According to HSE06@PBE, the (11-20) surface of GaAlN2 (P3m1) (6.3 Å film) has a calculated bandgap energy of 3.41 eV.
At the DFT-HSE06 level, GeSi<sub>2</sub>N<sub>4</sub> (#11) shows a calculated bandgap energy of 5.28 eV.
At the DFT (LDA) level, a (0 1 0)-oriented Ni<sub>3</sub>In<sub>2</sub>Sb<sub>2</sub> surface (#8) (slab thickness = 4.1 Å) shows a density of states N(E) averaged over approximately E<sub>F</sub> ± 0.2 eV of 0.670 states/eV per atom.
According to DFT-HSE06, a Re dopant on a Mo site in WMoSe<sub>4</sub> (#187) (1 out of 4) (remark: doubtful) has a M<sub>tot</sub> per cell of 0.965 μB.
At the r2SCAN+D4 level, an isolated sheet of In<sub>2</sub>SeS (#164) (1L) (remark: doubtful) shows a conduction band minimum below the vacuum level of 4.28 eV.
At the DFT (LDA) level, a (0 0 1)-oriented CaO surface (slab thickness = 14.2 Å) shows a specific surface energy of 0.85 J/m². In the lab, CaO (Fm-3m) shows a mean surface energy of 1.31 J/m² (296 K, total surface energy, heat of solution).
According to DFT (LDA), a (11-20)-oriented In<sub>2</sub>Bi surface (#187) (slab thickness = 5.4 Å) (remark: doubtful: it includes the strain energy of another functional's geometry) has a specific surface energy of 0.39 J/m².
At the GLLB-SC level, a sheet of 1T-HfSe2 (P-3m1) (2 layers) shows a calculated direct gap E<sub>g</sub>,dir of 2.154 eV. In experiments on bulk HfSe2 (1T, P-3m1), the smallest direct gap is 2.02 eV (reflectivity).